Within PBEsol on HSE06 bands+SOC, cubic zinc(II) sulfide (+1.6% (001) biaxial strain) is found to have a one-third of the trace of the electron mobility tensor at room temperature of 446.4 cm²/(V s), a mean electron mobility in the plane of strain at room temperature of 447.2 cm²/(V s), an electron mobility μe normal to the strain plane at room temperature of 444.8 cm²/(V s), a p-type carrier mobility at room temperature (orientational average) of 62.42 cm²/(V s), a mean in-plane hole mobility at room temperature (plane of strain) of 54.53 cm²/(V s) and a hole mobility perpendicular to the strained plane at room temperature of 78.19 cm²/(V s). Experimentally, unstrained ZnS (cubic, F-43m) has an electron mobility of 165 cm²/(V s) (300 K). Experimentally, unstrained ZnS (β, zincblende, F-43m) has a hole mobility of 10 cm²/(V s).

α-alane (aluminium hydride) (external pressure of 20 GPa) was studied in PBEsol on HSE06 bands+SOC, where its one-third of the trace of the electron mobility tensor at room temperature equals 383.0 cm²/(V s), its μe in the basal plane at room temperature equals 177.4 cm²/(V s), its mobility of electrons parallel to the c axis at room temperature equals 794.2 cm²/(V s), its p-type carrier mobility at room temperature (orientational average) equals 233.3 cm²/(V s), its basal-plane hole mobility at room temperature equals 242.2 cm²/(V s) and its 300 K hole mobility along the crystallographic c axis equals 215.5 cm²/(V s).

Within PBEsol on HSE06 bands+SOC, rock-salt CaTe (space group Fm-3m) (+2% biaxial strain in the (001) plane) is found to have a one-third of the trace of the electron mobility tensor at room temperature of 78.45 cm²/(V s), a mean electron mobility in the plane of strain at room temperature of 79.62 cm²/(V s), an electron mobility μe normal to the strain plane at room temperature of 76.12 cm²/(V s), a p-type carrier mobility at room temperature (orientational average) of 63.52 cm²/(V s), a mean in-plane hole mobility at room temperature (plane of strain) of 62.80 cm²/(V s) and a hole mobility perpendicular to the strained plane at room temperature of 64.96 cm²/(V s).

cubic beryllium telluride (space group F4̄3m) (external pressure of 6 GPa) was studied in PBEsol on HSE06 bands+SOC, where its one-third of the trace of the electron mobility tensor at room temperature equals 746.5 cm²/(V s) and its p-type carrier mobility at room temperature (orientational average) equals 1038 cm²/(V s). Experimentally, BeTe (zincblende, F-43m) at ambient pressure has a hole mobility of 20 cm²/(V s) (298 K).

Within PBEsol on HSE06 bands+SOC, tetragonal GaYN₂ (space group P4̄m2) (remark: doubtful) is found to have a one-third of the trace of the electron mobility tensor at room temperature of 504.6 cm²/(V s), a μe in the basal plane at room temperature of 493.3 cm²/(V s) and a mobility of electrons parallel to the c axis at room temperature of 527.1 cm²/(V s).

tetragonal CdZnS₂ (space group P4̄m2) (-2.4% (001) biaxial strain) was studied in PBEsol on HSE06 bands+SOC, where its one-third of the trace of the electron mobility tensor at room temperature equals 409.6 cm²/(V s), its mean electron mobility in the plane of strain at room temperature equals 406.1 cm²/(V s), its electron mobility μe normal to the strain plane at room temperature equals 416.6 cm²/(V s), its p-type carrier mobility at room temperature (orientational average) equals 51.05 cm²/(V s), its mean in-plane hole mobility at room temperature (plane of strain) equals 51.70 cm²/(V s) and its hole mobility perpendicular to the strained plane at room temperature equals 49.75 cm²/(V s).

magnesia (external pressure of 9 GPa) was studied in PBEsol on HSE06 bands+SOC, where its one-third of the trace of the electron mobility tensor at room temperature equals 334.5 cm²/(V s). Experimentally, MgO (rocksalt, Fm-3m) at ambient pressure has an electron mobility of 10 cm²/(V s) (300 K, Hall mobility).

Within PBEsol on HSE06 bands+SOC, rhombohedral InGaN₂ (space group R3̄m) is found to have a one-third of the trace of the electron mobility tensor at room temperature of 589.7 cm²/(V s), a μe in the basal plane at room temperature of 586.7 cm²/(V s), a mobility of electrons parallel to the c axis at room temperature of 595.5 cm²/(V s), a p-type carrier mobility at room temperature (orientational average) of 77.13 cm²/(V s), a basal-plane hole mobility at room temperature of 59.67 cm²/(V s) and a 300 K hole mobility along the crystallographic c axis of 112.0 cm²/(V s).

Within PBEsol on HSE06 bands+SOC, cubic MgZn₃O₄ (space group P4̄3m) is found to have a one-third of the trace of the electron mobility tensor at room temperature of 226.3 cm²/(V s).

Within PBEsol on HSE06 bands+SOC, rhombohedral GaAlN₂ (space group R3m) ([11̄00] axis strained uniaxially by +1%) is found to have a one-third of the trace of the electron mobility tensor at room temperature of 1366 cm²/(V s), a μe along the stress axis at room temperature of 1385 cm²/(V s), a μn (⊥ stress, avg., 300 K) of 1356 cm²/(V s), a p-type carrier mobility at room temperature (orientational average) of 84.39 cm²/(V s), a longitudinal hole mobility μh (along the stress, T = 300 K) of 51.64 cm²/(V s) and an average μh normal to the stress axis at room temperature of 100.8 cm²/(V s). Experimentally, Al0.5Ga0.5N (alloy, P63mc) has an electron mobility of 74 cm²/(V s) (film, 4.4e+18 carriers per cm³, n-type, Si-In co-doped). Experimentally, Al0.5Ga0.5N (alloy, wurtzite, P63mc) has a hole mobility of 2.7 cm²/(V s) (film, 2.2e+17 carriers per cm³, p-type, Mg-doped, on AlN/sapphire template).

trigonal GaAl₂N₃ (space group P3m1) (-1% (0001) biaxial strain) was studied in PBEsol on HSE06 bands+SOC, where its one-third of the trace of the electron mobility tensor at room temperature equals 469.5 cm²/(V s), its mean electron mobility in the plane of strain at room temperature equals 453.5 cm²/(V s), its electron mobility μe normal to the strain plane at room temperature equals 501.5 cm²/(V s), its p-type carrier mobility at room temperature (orientational average) equals 31.31 cm²/(V s), its mean in-plane hole mobility at room temperature (plane of strain) equals 46.06 cm²/(V s) and its hole mobility perpendicular to the strained plane at room temperature equals 1.809 cm²/(V s).

rhombohedral RbYS₂ (space group R3̄m) (-3% (0001) biaxial strain) was studied in PBEsol on HSE06 bands+SOC, where its one-third of the trace of the electron mobility tensor at room temperature equals 42.53 cm²/(V s), its mean electron mobility in the plane of strain at room temperature equals 47.22 cm²/(V s) and its electron mobility μe normal to the strain plane at room temperature equals 33.14 cm²/(V s).

trigonal ScGaN₂ (space group P3m1) (-3% (0001) biaxial strain) was studied in PBEsol on HSE06 bands+SOC, where its one-third of the trace of the electron mobility tensor at room temperature equals 696.0 cm²/(V s), its mean electron mobility in the plane of strain at room temperature equals 801.8 cm²/(V s), its electron mobility μe normal to the strain plane at room temperature equals 484.2 cm²/(V s), its p-type carrier mobility at room temperature (orientational average) equals 20.00 cm²/(V s), its mean in-plane hole mobility at room temperature (plane of strain) equals 28.91 cm²/(V s) and its hole mobility perpendicular to the strained plane at room temperature equals 2.170 cm²/(V s).

Within PBEsol on HSE06 bands+SOC, rhombohedral AlGaP₂ (space group R3m) is found to have a one-third of the trace of the electron mobility tensor at room temperature of 309.2 cm²/(V s), a μe in the basal plane at room temperature of 284.4 cm²/(V s), a mobility of electrons parallel to the c axis at room temperature of 358.8 cm²/(V s), a p-type carrier mobility at room temperature (orientational average) of 146.4 cm²/(V s), a basal-plane hole mobility at room temperature of 159.3 cm²/(V s) and a 300 K hole mobility along the crystallographic c axis of 120.6 cm²/(V s).

zinc-blende CdTe (space group F-43m) (-1.5% uniaxial strain along [001]) was studied in PBEsol on HSE06 bands+SOC, where its one-third of the trace of the electron mobility tensor at room temperature equals 1302 cm²/(V s), its μe along the stress axis at room temperature equals 1311 cm²/(V s), its μn (⊥ stress, avg., 300 K) equals 1298 cm²/(V s), its p-type carrier mobility at room temperature (orientational average) equals 111.4 cm²/(V s), its longitudinal hole mobility μh (along the stress, T = 300 K) equals 128.9 cm²/(V s) and its average μh normal to the stress axis at room temperature equals 102.6 cm²/(V s). Experimentally, unstrained CdTe (F-43m) has an electron mobility of 1000 cm²/(V s) (298 K) and a hole mobility of 100 cm²/(V s) (295 K).

rock-salt BaSe (space group Fm-3m) (-0.75% biaxial strain in the (001) plane) was studied in PBEsol on HSE06 bands+SOC, where its one-third of the trace of the electron mobility tensor at room temperature equals 42.61 cm²/(V s), its mean electron mobility in the plane of strain at room temperature equals 42.58 cm²/(V s) and its electron mobility μe normal to the strain plane at room temperature equals 42.68 cm²/(V s).

Within PBEsol on HSE06 bands+SOC, hexagonal YSeH (space group P6̄m2) ([112̄0] axis strained uniaxially by +0.8%) is found to have a one-third of the trace of the electron mobility tensor at room temperature of 374.1 cm²/(V s), a μe along the stress axis at room temperature of 456.2 cm²/(V s), a μn (⊥ stress, avg., 300 K) of 333.0 cm²/(V s), a p-type carrier mobility at room temperature (orientational average) of 428.1 cm²/(V s), a longitudinal hole mobility μh (along the stress, T = 300 K) of 557.4 cm²/(V s) and an average μh normal to the stress axis at room temperature of 363.4 cm²/(V s).

Within PBEsol on HSE06 bands+SOC, hexagonal trilithium phosphide (space group P6₃/mmc) (+2% (112̄0) biaxial strain) is found to have a one-third of the trace of the electron mobility tensor at room temperature of 219.4 cm²/(V s), a mean electron mobility in the plane of strain at room temperature of 226.1 cm²/(V s), an electron mobility μe normal to the strain plane at room temperature of 206.0 cm²/(V s), a p-type carrier mobility at room temperature (orientational average) of 57.88 cm²/(V s), a mean in-plane hole mobility at room temperature (plane of strain) of 30.68 cm²/(V s) and a hole mobility perpendicular to the strained plane at room temperature of 112.3 cm²/(V s).

Within PBEsol on HSE06 bands+SOC, cubic boron monoarsenide (space group F4̄3m) is found to have a one-third of the trace of the electron mobility tensor at room temperature of 1347 cm²/(V s), a mean electron mobility in the plane of strain at room temperature of 1347 cm²/(V s), an electron mobility μe normal to the strain plane at room temperature of 1347 cm²/(V s), a p-type carrier mobility at room temperature (orientational average) of 2135 cm²/(V s), a mean in-plane hole mobility at room temperature (plane of strain) of 2135 cm²/(V s) and a hole mobility perpendicular to the strained plane at room temperature of 2135 cm²/(V s).

zinc(II) selenide (-1% (001) biaxial strain) was studied in PBEsol on HSE06 bands+SOC, where its one-third of the trace of the electron mobility tensor at room temperature equals 808.6 cm²/(V s), its mean electron mobility in the plane of strain at room temperature equals 809.4 cm²/(V s), its electron mobility μe normal to the strain plane at room temperature equals 807.0 cm²/(V s), its p-type carrier mobility at room temperature (orientational average) equals 87.56 cm²/(V s), its mean in-plane hole mobility at room temperature (plane of strain) equals 94.36 cm²/(V s) and its hole mobility perpendicular to the strained plane at room temperature equals 73.95 cm²/(V s). In experiments on unstrained ZnSe (F-43m), the electron mobility is 600 cm²/(V s) (295 K) and the hole mobility is 28 cm²/(V s) (298 K).

Within PBEsol on HSE06 bands+SOC, zinc-blende GaP (space group F-43m) (at 0.5 GPa) is found to have a one-third of the trace of the electron mobility tensor at room temperature of 281.0 cm²/(V s) and a p-type carrier mobility at room temperature (orientational average) of 244.1 cm²/(V s). When GaP (F-43m) at ambient pressure is measured, the electron mobility is 0.019 m²/(V s), or 190 cm²/(V s) (293 K). When GaP (zincblende, F-43m) at ambient pressure is measured, the hole mobility is 150 cm²/(V s) (300 K).

Within PBEsol on HSE06 bands+SOC, zinc telluride (-0.8% (001) biaxial strain) is found to have a one-third of the trace of the electron mobility tensor at room temperature of 1448 cm²/(V s), a mean electron mobility in the plane of strain at room temperature of 1450 cm²/(V s), an electron mobility μe normal to the strain plane at room temperature of 1444 cm²/(V s), a p-type carrier mobility at room temperature (orientational average) of 192.7 cm²/(V s), a mean in-plane hole mobility at room temperature (plane of strain) of 205.3 cm²/(V s) and a hole mobility perpendicular to the strained plane at room temperature of 167.4 cm²/(V s). In experiments on unstrained ZnTe (F-43m), the hole mobility is 100 cm²/(V s) (298 K). In experiments on unstrained ZnTe (sphalerite, F-43m), the electron mobility is 340 cm²/(V s) (298 K).

rutile SnO2 (space group P42/mnm) (-1.6% biaxial strain in the (001) plane) was studied in PBEsol on HSE06 bands+SOC, where its one-third of the trace of the electron mobility tensor at room temperature equals 323.8 cm²/(V s), its mean electron mobility in the plane of strain at room temperature equals 277.0 cm²/(V s) and its electron mobility μe normal to the strain plane at room temperature equals 417.2 cm²/(V s). Measurements on unstrained SnO2 (P42/mnm) find an electron mobility of 260 cm²/(V s) (approximate).

rhombohedral magnesium germanium nitride (space group R3m) (-0.75% (0001) biaxial strain) was studied in PBEsol on HSE06 bands+SOC, where its one-third of the trace of the electron mobility tensor at room temperature equals 870.4 cm²/(V s), its mean electron mobility in the plane of strain at room temperature equals 964.2 cm²/(V s) and its electron mobility μe normal to the strain plane at room temperature equals 682.9 cm²/(V s).

Within PBEsol on HSE06 bands+SOC, w-boron nitride is found to have a one-third of the trace of the electron mobility tensor at room temperature of 2474 cm²/(V s), a μe in the basal plane at room temperature of 2263 cm²/(V s), a mobility of electrons parallel to the c axis at room temperature of 2896 cm²/(V s), a mean electron mobility in the plane of strain at room temperature of 2579 cm²/(V s), an electron mobility μe normal to the strain plane at room temperature of 2263 cm²/(V s) and a p-type carrier mobility at room temperature (orientational average) of 488.9 cm²/(V s). Experimentally, BN (cubic, F-43m) has an electron mobility of 200 cm²/(V s) (300 K) and a hole mobility of 500 cm²/(V s) (300 K, p-type, acceptor concentration 5e18 cm-3). Experimentally, BN (zincblende, F-43m) has an electron mobility of 200 cm²/(V s) (n-type, highest achieved, donor density 6e16 cm-3).

antifluorite Na2S (space group Fm-3m) was studied in PBEsol on HSE06 bands+SOC, where its one-third of the trace of the electron mobility tensor at room temperature equals 85.49 cm²/(V s), its mean electron mobility in the plane of strain at room temperature equals 85.49 cm²/(V s) and its electron mobility μe normal to the strain plane at room temperature equals 85.49 cm²/(V s).

cubic ZrPtGe (space group F4̄3m) was studied in PBEsol on HSE06 bands+SOC, where its one-third of the trace of the electron mobility tensor at room temperature equals 66.12 cm²/(V s), its mean electron mobility in the plane of strain at room temperature equals 66.12 cm²/(V s), its electron mobility μe normal to the strain plane at room temperature equals 66.12 cm²/(V s), its p-type carrier mobility at room temperature (orientational average) equals 181.5 cm²/(V s), its mean in-plane hole mobility at room temperature (plane of strain) equals 181.5 cm²/(V s) and its hole mobility perpendicular to the strained plane at room temperature equals 181.5 cm²/(V s).

OsAl2 (space group I4/mmm) (+1% biaxial strain in the (110) plane) was studied in PBEsol on HSE06 bands+SOC, where its one-third of the trace of the electron mobility tensor at room temperature equals 95.90 cm²/(V s), its mean electron mobility in the plane of strain at room temperature equals 99.46 cm²/(V s) and its electron mobility μe normal to the strain plane at room temperature equals 88.78 cm²/(V s).

rock-salt strontium sulphide was studied in PBEsol on HSE06 bands+SOC, where its one-third of the trace of the electron mobility tensor at room temperature equals 55.32 cm²/(V s), its μe along the stress axis at room temperature equals 55.32 cm²/(V s) and its μn (⊥ stress, avg., 300 K) equals 55.32 cm²/(V s).

MgZnSSe (space group Pmm2) (+0.8% biaxial strain in the (010) plane) was studied in PBEsol on HSE06 bands+SOC, where its one-third of the trace of the electron mobility tensor at room temperature equals 338.1 cm²/(V s), its mean electron mobility in the plane of strain at room temperature equals 352.9 cm²/(V s), its electron mobility μe normal to the strain plane at room temperature equals 308.6 cm²/(V s), its p-type carrier mobility at room temperature (orientational average) equals 32.66 cm²/(V s), its mean in-plane hole mobility at room temperature (plane of strain) equals 29.24 cm²/(V s) and its hole mobility perpendicular to the strained plane at room temperature equals 39.49 cm²/(V s).

tetragonal Al₂PAs (space group P4̄m2) (+4.5% (001) biaxial strain) was studied in PBEsol on HSE06 bands+SOC (remark: doubtful), where its one-third of the trace of the electron mobility tensor at room temperature equals 368.4 cm²/(V s), its mean electron mobility in the plane of strain at room temperature equals 464.1 cm²/(V s) and its electron mobility μe normal to the strain plane at room temperature equals 177.1 cm²/(V s).

orthorhombic silicon(IV) sulfide was studied in PBEsol on HSE06 bands+SOC, where its one-third of the trace of the electron mobility tensor at room temperature equals 68.81 cm²/(V s), its mean electron mobility in the plane of strain at room temperature equals 61.67 cm²/(V s), its electron mobility μe normal to the strain plane at room temperature equals 83.09 cm²/(V s), its p-type carrier mobility at room temperature (orientational average) equals 26.27 cm²/(V s), its mean in-plane hole mobility at room temperature (plane of strain) equals 21.73 cm²/(V s) and its hole mobility perpendicular to the strained plane at room temperature equals 35.34 cm²/(V s).